{"compound": "Be3Mn3Se4Te2", "space_group": "P3m1", "method": "DFT-HSE06", "remark": "not the ground state", "largest spin moment on one atom [μB]": 4.550}
{"compound": "hexagonal MoVTe₄", "space_group": "P6̄m2, #187", "system": "-3% [11̄00] uniaxial strain", "method": "optB88-vdW", "largest spin moment on one atom [μB]": 0.935}
{"compound": "monoclinic BiFeO₃", "space_group": "Pm, #6", "method": "DFT-HSE06", "remark": "not the ground state", "largest spin moment on one atom [μB]": 3.974, "experiment": "BiFeO3 (R3c): ordered moment 3.9 μB (for Fe, give or take 0.2, including the spin that spreads onto neighbouring oxygen, at 5 K, by inelastic neutron scattering, on a single crystal)"}
{"compound": "tetragonal AgCuAsO₄", "space_group": "I4̄, #82", "system": "+3% [100]/[001] shear strain", "method": "DFT-PBEsol", "largest spin moment on one atom [μB]": 0.508, "energy relative to the unstrained cell [meV/atom]": 0.839, "shear stress [GPa]": 0.680}
{"compound": "orthorhombic MgV₂O₅", "space_group": "Cmcm, #63", "method": "DFT-PBEsol", "largest spin moment on one atom [μB]": 0.984}
{"compound": "triclinic MoN₂F₄", "space_group": "P1̄, #2", "system": "-1.6% [100] uniaxial strain", "method": "HISS", "largest spin moment on one atom [μB]": 1.236}
{"compound": "hexagonal VTe₂", "space_group": "P6̄m2, #187", "method": "DFT (LDA)", "largest spin moment on one atom [μB]": 1.069}
{"compound": "cubic ZrRuNiMg", "space_group": "F4̄3m, #216", "system": "constrained to the ZrRuNiIn lattice", "method": "WC", "remark": "doubtful", "largest spin moment on one atom [μB]": 0.000}
{"compound": "In2MnCdF6", "space_group": "Fm-3m", "method": "DFT-HSE06", "remark": "not the ground state", "largest spin moment on one atom [μB]": 4.457}
{"compound": "cubic TiCrNiAl", "space_group": "F4̄3m, #216", "system": "+1.2% [001] uniaxial strain", "method": "LAK", "largest spin moment on one atom [μB]": 3.737}
{"compound": "rhombohedral NiPtF₆", "space_group": "R3̄, #148", "system": "+1.5% biaxial strain parallel to (101̄0)", "method": "PBEsol+U", "largest spin moment on one atom [μB]": 1.797}
{"compound": "triclinic CuV₂O₆", "space_group": "P1̄, #2", "system": "-0.5% [001] uniaxial strain", "method": "DFT-PBEsol", "largest spin moment on one atom [μB]": 0.561, "energy relative to the unstrained cell [meV/atom]": 0.064, "uniaxial stress, positive in tension [GPa]": -0.307, "experiment": "CuV2O6 (P-1): ordered moment 0.72 μB (for Cu, assuming one of two possible magnetic structures, extrapolated to 0 K, by neutron diffraction, on a powder)"}
{"compound": "Ca2LaRuO6", "space_group": "P-1", "method": "DFT-HSE06", "remark": "not the ground state", "largest spin moment on one atom [μB]": 1.892}
{"compound": "CaMnCr4Se8", "space_group": "F-43m", "system": "+0.5% uniaxial strain along [111]", "method": "HLE16", "largest spin moment on one atom [μB]": 4.523}
{"compound": "monoclinic NiAl₂S₄", "space_group": "C2/m, #12", "system": "constrained to the NiGa₂S₄ lattice", "method": "HSE12", "largest spin moment on one atom [μB]": 1.590}
{"compound": "rhombohedral FrRuF₆", "space_group": "R3̄, #148", "method": "HSE12", "largest spin moment on one atom [μB]": 1.931}
{"compound": "rhombohedral NaOsF₆", "space_group": "R3̄, #148", "method": "MS0", "largest spin moment on one atom [μB]": 2.260}
{"compound": "tetragonal Hf₂V₂CN₃", "space_group": "P4/mmm, #123", "method": "DFT-HSE06", "remark": "doubtful", "largest spin moment on one atom [μB]": 1.549}
{"compound": "orthorhombic FeF₄", "space_group": "Cmmm, #65", "method": "MS0", "remark": "not the ground state", "largest spin moment on one atom [μB]": 3.293}
{"compound": "cubic CoPd₇", "space_group": "Fm3̄m, #225", "method": "DFT-r2SCAN", "largest spin moment on one atom [μB]": 2.384, "Poisson's ratio (Hill average)": 0.338, "longitudinal speed of sound in a polycrystal [km/s]": 4.866, "transverse speed of sound in a polycrystal [km/s]": 2.407, "elastic Debye temperature [K]": 328.9}
{"compound": "rhombohedral NiPtBr₆", "space_group": "R3̄, #148", "method": "SOGGA", "remark": "not the ground state", "largest spin moment on one atom [μB]": 1.141}
{"compound": "FeNbO4", "space_group": "Pnc2", "method": "r²SCAN+SOC", "remark": "not the ground state", "largest spin moment on one atom [μB]": 4.143, "largest orbital moment on one atom, in size [μB]": 0.013}
{"compound": "monoclinic Zn₅NiO₆", "space_group": "C2/m, #12", "system": "+3% [100]/[010] shear strain", "method": "DFT-r2SCAN", "largest spin moment on one atom [μB]": 1.659, "energy relative to the unstrained cell [meV/atom]": 2.184, "shear stress [GPa]": 2.427}
{"compound": "trigonal FeCu₃C₆N₆", "space_group": "P3̄1m, #162", "method": "DFT-r2SCAN", "largest spin moment on one atom [μB]": 0.494}